PBE gives RbKVSb (Pbcm) a unit cell dimension a of 7.097 Å, a length of lattice vector b of 14.23 Å and a lattice constant c of 6.106 Å.
PBE gives MgPtO2 (R-3m) a unit cell dimension a of 2.964 Å, a lattice constant c of 18.37 Å, a density ρ of 8.956 g cm⁻³, an average distance from each atom to its closest neighbor of 1.966 Å, a minimum distance from Pt to its nearest neighbors of 1.939 Å and a maximum first-shell Pt–neighbour separation r_max of 1.939 Å.
PBEsol gives In7NP3As3 (Imm2) (+1.5% biaxial strain in the (001) plane) a unit cell dimension a of 4.206 Å, a length of lattice vector b of 4.209 Å, a lattice constant c of 39.70 Å, a density ρ of 5.365 g cm⁻³, an average distance from each atom to its closest neighbor of 2.516 Å and a minimum distance from As to its nearest neighbors of 2.607 Å.
PBE+U gives SrMn4O6 (P-4m2) a unit cell dimension a of 4.069 Å and a lattice constant c of 8.106 Å.
rev-vdW-DF2 gives ordered SnS0.5Se0.5 (Pmn21) a unit cell dimension a of 4.117 Å, a length of lattice vector b of 11.54 Å, a lattice constant c of 4.378 Å, a density ρ of 5.566 g cm⁻³ and an average distance from each atom to its closest neighbor of 2.708 Å.
PBE+D3(BJ) gives Zn2PCl (P3m1) (-2.4% biaxial strain in the (0001) plane) a unit cell dimension a of 3.865 Å, a lattice constant c of 6.595 Å, a density ρ of 3.837 g cm⁻³, an average distance from each atom to its closest neighbor of 2.318 Å, a minimum distance from Cl to its nearest neighbors of 2.522 Å and a maximum first-shell Cl–neighbour separation r_max of 2.522 Å.
PBEsol gives ordered Mg0.25Zn0.75O (Cm) (+1.2% biaxial strain in the (100) plane) a unit cell dimension a of 11.70 Å, a length of lattice vector b of 3.289 Å, a lattice constant c of 5.668 Å, a density ρ of 4.950 g cm⁻³, an average distance from each atom to its closest neighbor of 1.975 Å and a minimum distance from Zn to its nearest neighbors of 1.968 Å.
LDA predicts that delafossite CuAlO2 (R-3m) has a unit cell dimension a of 2.825 Å, a lattice constant c of 16.77 Å, a density ρ of 5.268 g cm⁻³ and an average distance from each atom to its closest neighbor of 1.849 Å. When CuAlO2 (R-3m) is measured, a = 2.854, c = 16.926 Å (delafossite, single crystal, hexagonal setting, single-crystal X-ray diffraction) and the density is 5.104 g/cm³ (rhombohedral, X-ray).
PBE gives TaVCSi (R3m) (+2.25% biaxial strain in the (0001) plane) a unit cell dimension a of 3.109 Å, a lattice constant c of 19.00 Å, a density ρ of 8.521 g cm⁻³, an average distance from each atom to its closest neighbor of 2.240 Å, a minimum distance from Si to its nearest neighbors of 2.664 Å and a maximum first-shell Si–neighbour separation r_max of 3.109 Å.
PBEsol gives ordered NiGe0.125Si0.875 (Pm) (-2% biaxial strain in the (100) plane) a unit cell dimension a of 5.680 Å, a length of lattice vector b of 3.263 Å, a lattice constant c of 10.14 Å, a density ρ of 6.529 g cm⁻³, an average distance from each atom to its closest neighbor of 2.259 Å and a minimum distance from Ge to its nearest neighbors of 2.306 Å.
PBE predicts that Cd6Hg2MgZnTe10 (Pm) (-1% biaxial strain in the (001) plane) has a unit cell dimension a of 7.971 Å, a length of lattice vector b of 4.606 Å, a lattice constant c of 19.27 Å, a density ρ of 5.785 g cm⁻³, an average distance from each atom to its closest neighbor of 2.813 Å and a minimum distance from Te to its nearest neighbors of 2.691 Å.
r2SCAN gives BaSrHfTiO6 (Cm) (+1% uniaxial strain along [001]) a unit cell dimension a of 9.921 Å, a length of lattice vector b of 5.703 Å, a lattice constant c of 5.777 Å, a density ρ of 6.839 g cm⁻³, an average distance from each atom to its closest neighbor of 2.152 Å and a minimum distance from Ba to its nearest neighbors of 2.829 Å.
PBE gives RbBa4Sb3O (I4/mcm) (-2% biaxial strain in the (001) plane) a unit cell dimension a of 8.873 Å, a lattice constant c of 16.86 Å, a density ρ of 5.083 g cm⁻³, an average distance from each atom to its closest neighbor of 2.865 Å, a minimum distance from O to its nearest neighbors of 2.547 Å and a maximum first-shell O–neighbour separation r_max of 2.547 Å. In the lab, unstrained RbBa4Sb3O (I4/mcm) shows a = 8.937 Å (X-ray diffraction).
PBE predicts that Tm2SmNi4Ga4 (Immm) has a unit cell dimension a of 4.050 Å, a length of lattice vector b of 6.849 Å and a lattice constant c of 13.59 Å.
PBE predicts that PbCd4Se5 (Imm2) has a unit cell dimension a of 4.426 Å, a length of lattice vector b of 22.81 Å, a lattice constant c of 6.295 Å, a density ρ of 5.495 g cm⁻³, an average distance from each atom to its closest neighbor of 2.712 Å and a minimum distance from Se to its nearest neighbors of 2.681 Å.
PBE gives WC-type molybdenum phosphide (+1% biaxial strain in the (0001) plane) a unit cell dimension a of 3.275 Å, a lattice constant c of 3.177 Å, a density ρ of 7.141 g cm⁻³, an average distance from each atom to its closest neighbor of 2.470 Å, a minimum distance from Mo to its nearest neighbors of 2.470 Å and a maximum first-shell Mo–neighbour separation r_max of 2.470 Å. In the lab, unstrained MoP (P-6m2) shows a density of 7.34 g/cm³. In the lab, unstrained MoP (WC type, P-6m2) shows a = 3.223, c = 3.191 Å.
PBE predicts that β-quartz silica (+2% biaxial strain in the (0001) plane) has a unit cell dimension a of 5.209 Å, a lattice constant c of 5.453 Å, a density ρ of 2.336 g cm⁻³, an average distance from each atom to its closest neighbor of 1.629 Å, a minimum distance from O to its nearest neighbors of 1.629 Å and a maximum first-shell O–neighbour separation r_max of 1.629 Å. Measurements on unstrained SiO2 (β-quartz (high temperature), P6222) find a = 4.999, c = 5.457 Å (high-temperature phase). Measurements on unstrained SiO2 (β-quartz, P6222) find a density of 2.533 g/cm³.
PBEsol gives rock-salt sodium bromide (Fm-3m) a unit cell dimension a of 5.916 Å, a density ρ of 3.301 g cm⁻³, an average distance from each atom to its closest neighbor of 2.958 Å and a closest interatomic contact involving sodium of 2.958 Å. As measured, it has a = 5.95 Å (rock salt, X-ray diffraction) and a density of 3.203 g/cm³ (rock salt, 298 K, X-ray density).
PBE+U gives thortveitite-type manganese pyrophosphate (C2/m) a unit cell dimension a of 6.714 Å, a length of lattice vector b of 8.696 Å, a lattice constant c of 4.608 Å and an angle between the a and c axes of the conventional cell of 102.7 degrees. Measurements on it find a = 6.62, b = 8.578, c = 4.538 Å (powder, 296 K, X-ray diffraction, on the paper's own axes).
PBEsol gives Ti3PtSi4 (Pm) (-0.8% biaxial strain in the (001) plane) a unit cell dimension a of 4.888 Å, a length of lattice vector b of 3.688 Å, a lattice constant c of 6.423 Å, a density ρ of 6.470 g cm⁻³, an average distance from each atom to its closest neighbor of 2.453 Å and a minimum distance from Si to its nearest neighbors of 2.417 Å.
LDA predicts that TiNiAl (Amm2) has a unit cell dimension a of 7.808 Å, a length of lattice vector b of 4.927 Å, a lattice constant c of 8.256 Å, a density ρ of 5.585 g cm⁻³ and an average distance from each atom to its closest neighbor of 2.449 Å.
PBE gives MnFePt2 (Pmmm) (-1.6% uniaxial strain along [010]) a unit cell dimension a of 2.796 Å, a length of lattice vector b of 3.636 Å, a lattice constant c of 5.582 Å, a density ρ of 14.66 g cm⁻³, an average distance from each atom to its closest neighbor of 2.680 Å and a minimum distance from Fe to its nearest neighbors of 2.676 Å.
PBEsol predicts that orthorhombic MgGeN2 (Pna21) (+1.5% uniaxial strain along [001]) has a unit cell dimension a of 5.488 Å, a length of lattice vector b of 6.590 Å, a lattice constant c of 5.251 Å, a density ρ of 4.370 g cm⁻³, an average distance from each atom to its closest neighbor of 1.916 Å and a minimum distance from Ge to its nearest neighbors of 1.858 Å. As measured, MgGeN2 (wurtzite-derived orthorhombic, Pna21) has a = 5.494, b = 6.611, c = 5.166 Å (powder, on the paper's own axes). As measured, unstrained MgGeN2 (Pna21) has a density of 4.41 g/cm³ (X-ray density, X-ray powder diffraction).
PBE predicts that cesium selenide (P63/mmc) (at 1 GPa) has a unit cell dimension a of 5.981 Å, a lattice constant c of 7.875 Å, a density ρ of 4.693 g cm⁻³, an average distance from each atom to its closest neighbor of 3.615 Å, a minimum distance from Se to its nearest neighbors of 3.453 Å and a maximum first-shell Se–neighbour separation r_max of 3.453 Å. Experimentally, Cs2Se (phase not stated) at ambient pressure has a density of 4.39 g/cm³ (pycnometric).